Simulation summary

crystal, symmetry, case, theory, remark, result, experiment
Ca2IrGe3, P6/mmm, -, DFT (PBEsol), -, E_f -0.57 eV/atom, -
Sr7Ge2Te3, C2/m, (10-1) surface plane, r2SCAN+rVV10, -, valence band maximum below the vacuum level 2.60 eV, -
Mn2Co2GeSi, P4mm, -, DFT (r2SCAN), -, D_calc 6.88 g cm⁻³; decomposition energy ΔE_d (compound minus competing phases) 96 meV per atom; cohesive energy (E_coh) 4.36 eV/atom; DOS(E_F) 0.35 per eV per atom, -
Al4SbAs3, P-43m, -, r2SCANh, -, E_f -0.54 eV/atom, -
CuBS2, I-42d, (110) surface, r2SCAN+rVV10, -, valence band maximum below the vacuum level 5.57 eV, -
Ce7Y2Pt2Pa2O24, Imm2, -, DFT (r2SCAN), -, rigidity modulus 73 GPa; Young's modulus 194 GPa, -
Pb3TaF11, Fmmm, -, r2SCAN+rVV10, -, D_calc 7.79 g cm⁻³; decomposition energy ΔE_d (compound minus competing phases) 19 meV per atom; cohesive energy (E_coh) 4.78 eV/atom, -
TiPdSi, Pnma, -, DFT (r2SCAN), -, D_calc 6.87 g cm⁻³; decomposition energy ΔE_d (compound minus competing phases) -92 meV per atom; cohesive energy (E_coh) 5.35 eV/atom; DOS(E_F) 0.13 per eV per atom, -
h-BN, P63/mmc, -, r2SCAN+rVV10, -, mean atomic volume 8.8 Å³/atom, volume 9.04 Å³/atom (diffraction)
Ti3VO6, R-3, "double counting: fixed, kelvin: 1000, wavelength: 633", r2SCAN+DMFT at 1000 K with a fixed double counting and with a U on the anions, -, "computed paramagnetic-state gap in the dynamical mean-field theory calculation of optical properties 0.0 eV; reflectance at a wavelength of 633 nm from dynamical mean-field theory 34 %; DMFT absorption coefficient at 633 nm 28.5 per μm; DMFT optical spectral weight below 0.5 eV relative to band theory 75 %; α_sol (flat metal surface, DMFT) 64 %; DMFT luminous transmittance of a 10 nm thick metallic film 81 %", -
Cu7Sn6Bi3, R-3m, -, r2SCAN+rVV10, -, net spin moment 0.00 μB per atom, -
wolframite-type NiMoO4, P2/c, -, r2SCAN+rVV10, -, maximum local magnetic moment 1.59 μB; magnetization 0.00 T; energy advantage of parallel spin alignment over the best alternative arrangement -24 meV per magnetic atom, "NiMoO4 (C2/m): ordered moment 1.62 μB (for Ni, 1.5 K, neutron powder diffraction)"
Na (elemental sodium), P42/mnm, (110) surface plane, DFT (r2SCAN), -, vacuum work function 2.78 eV, "Na (Im-3m): work function 2.7 eV (polycrystal, preferred literature value)"
CaAl2C2, P-3m1, elements: metals, DFT (r2SCAN), -, ΔE for the lowest-energy site swap of two unlike atoms 5.55 eV, -
Mg18Ni8CdInSb8Te12, Pm, (001) surface plane, DFT (r2SCAN), "on the second side of (001), nearest to Ni", r2SCAN activation energy for H2 dissociation from the gas phase 0.3 eV; E_TS for H2 dissociation in r2SCAN 0.30 eV, -
Bi2MgTe4, Fd-3m, -, r2SCAN+rVV10, -, mean atomic volume 36.1 Å³/atom, -